DFT results

| crystal | space group | system | experiment | functional | remark | result |
|---|---|---|---|---|---|---|
| Sr₅Ir₄As₄Cl₂F₄ | I4/mmm, tetragonal | - | - | r2SCAN+rVV10 | - | ΔH_f -2.22 eV atom⁻¹ |
| Ag2Ni2Mo3O12 | P212121 | - | - | r2SCAN+U | the magnetic order is undecided | largest local moment 1.70 Bohr magnetons; magnetic polarization J 0.00 T; magnetic energy difference ΔE = E_other − E_FM (lowest-energy other order) -2 meV per magnetic atom |
| W2NiRhB2 | Pmn21 | (120) surface, no spin | - | r²SCAN | - | work function φ 5.00 eV |
| Ca₂PbSnSi₂O₁₀(100) | P2₁/c, monoclinic | - | - | r²SCAN | - | ionization energy 6.84 eV |
| Se₃S | C2, monoclinic | - | - | r2SCAN+rVV10 | - | total magnetic moment per atom 0.00 Bohr magnetons per atom |
| Lu2Co2I | P63/mmc | - | - | r²SCAN | - | ρ_calc 8.86 g cm⁻³; decomposition energy ΔE_d (compound minus competing phases) 31 meV per atom; atomization energy per atom 4.42 eV atom⁻¹; density of states at the Fermi level 0.34 per eV per atom |
| YCu₈ intermetallic | R3̄m, rhombohedral | (0001) surface, slab: large | - | r²SCAN | - | r²SCAN adsorption energy of H -0.41 eV; r²SCAN adsorption energy of S -1.24 eV; r2SCAN-calculated ΔΔE_ads(H − S) 0.82 eV |
| cesium sodium magnesium germanide Cs₁₃NaMgGe₁₆ | P2₁/c, monoclinic | - | - | r²SCAN | - | ρ_calc 3.79 g cm⁻³; decomposition energy ΔE_d (compound minus competing phases) 3 meV per atom; atomization energy per atom 2.69 eV atom⁻¹ |
| LiCu₅Mg₃Zn₄Al₄Se₁₆(11̄1) | P1, triclinic | - | - | r²SCAN | - | γ_surf 0.46 J m⁻² |
| KC₂PO₄N₄H₆ | Fdd2, orthorhombic | - | - | r²SCAN | - | total magnetic moment per atom 0.00 Bohr magnetons per atom |
| Ni₂SiO₄(210) | Fd3̄m, cubic | - | - | r2SCAN+U | may be polar | γ_surf 1.86 J m⁻² |
| Gd₂V₂O₂Se₃(101̄7) | R3̄m, rhombohedral | - | - | r²SCAN | - | γ_surf 0.65 J m⁻² |
| titanium cobalt germanide Ti₄Co₇Ge₄ | Fd3̄m, cubic | - | - | r²SCAN | - | ρ_calc 7.81 g cm⁻³; decomposition energy ΔE_d (compound minus competing phases) 35 meV per atom; atomization energy per atom 4.97 eV atom⁻¹; density of states at the Fermi level 0.23 per eV per atom |
| dysprosium rhodium germanide DyRh₂Ge₂ | I4/mmm, tetragonal | - | saturation moment per atom = 1.594 μB (in a saturating field, 1.4 K, extraction magnetometry) | r²SCAN | 4f moments left out | total magnetic moment per atom 0.00 Bohr magnetons per atom |
| silver tantalum telluride Ag₃TaTe₄ | P4̄3m, cubic | - | - | SCAN | - | total magnetic moment per atom 0.00 Bohr magnetons per atom |
| lanthanum molybdenum nitride LaMoN₃ | Pna2₁, orthorhombic | - | - | r²SCAN | - | ΔH_f -1.09 eV atom⁻¹ |
| Ti(CO₃)₂ | P3̄, trigonal | - | - | HSEsol | - | atomic volume 11.4 Å3/atom |
| potassium sulfide KS₉ | C2, monoclinic | - | - | PBEsol | - | total magnetic moment per atom 0.00 Bohr magnetons per atom |
| BaPb2F6 | P-3m1 | - | - | r2SCAN+U | - | atomic volume 18.1 Å3/atom |
| ordered ZnSnAs₀.₅P₁.₅ | C2, monoclinic | - | - | r2SCANh | - | ΔH_f -0.28 eV atom⁻¹ |
| OsIrSiP₃ | Pm, monoclinic | - | - | r²SCAN | - | compression modulus 210 GPa |
| C14 LuMg₂ | - | - | - | r²SCAN | - | elastic shear modulus 30 GPa; Young's modulus 75 GPa |
| Zr₃SiO₈ | I4̄2m, tetragonal | interstitial H atom (Hᵢ) | - | the study of a defect (r2SCAN, against HSE06's band edges) | - | formation energy of the defect with the Fermi level at mid-gap, under growth conditions that favour it 1.16 eV |
| thallium strontium oxide Tl₁₀Sr₁₂O₁₇ | P3̄m1, trigonal | - | - | HSE06 | - | calculated band-gap energy 2.82 eV |
| AgCuSiSe3 | Cc | - | - | HSE06 | - | atomic volume 22.9 Å3/atom |
| strontium scandium rhodium oxide Sr₂ScRhO₆ | P2₁/c, monoclinic | - | - | r²SCAN | - | ρ_calc 5.52 g cm⁻³; decomposition energy ΔE_d (compound minus competing phases) -67 meV per atom; atomization energy per atom 5.60 eV atom⁻¹; density of states at the Fermi level 0.32 per eV per atom |
| lithium yttrium zirconium nitride Li₂Y₂Zr₅N₈ | P3̄m1, trigonal | - | - | r²SCAN | - | elastic shear modulus 128 GPa; Young's modulus 315 GPa |
| cadmium beryllium telluride CdBe₄Te₅ | I4̄m2, tetragonal | - | - | HSE06 | - | calculated direct gap E_g^dir 2.48 eV; calculated band gap with SOC 2.20 eV |
| HfSi₂₃O₄₈ | C2/m, monoclinic | - | - | r2SCAN0 | - | ρ_calc 4.70 g cm⁻³; decomposition energy ΔE_d (compound minus competing phases) 176 meV per atom |
| Li4Sr3CaGa2Al2N8 | P-1 | - | - | r²SCAN | - | total magnetic moment per atom 0.00 Bohr magnetons per atom |
| BaGeN₂ | Cmce, orthorhombic | carriers: electrons | - | HSE06 | - | m_e* (HSE06, lightest direction) 0.27 m₀; effective mass m* of electrons along the axis of largest mass from the HSE06 hybrid functional 0.47 m₀; assured electron DOS mass m_de calculated with the HSE06 hybrid functional 0.35 m₀; n-type Fermi surface complexity factor N_v*K* from HSE06 1; assured HSE06 conduction-band complexity factor 1; minimum vertical separation between the two lowest conduction bands near the CBM (HSE06) 0.54 eV |
| manganese gallium carbide Mn₃GaC₂ | P6₃/mmc, hexagonal | - | - | r²SCAN | - | total magnetic moment per atom 0.00 Bohr magnetons per atom |